DFT results

lead metastannate (space group R3c) by r2SCAN => volume 13.7 Å³/atom; vs experiment: PbSnO3 (Fd-3m): volume 15.39 Å³/atom (diffraction)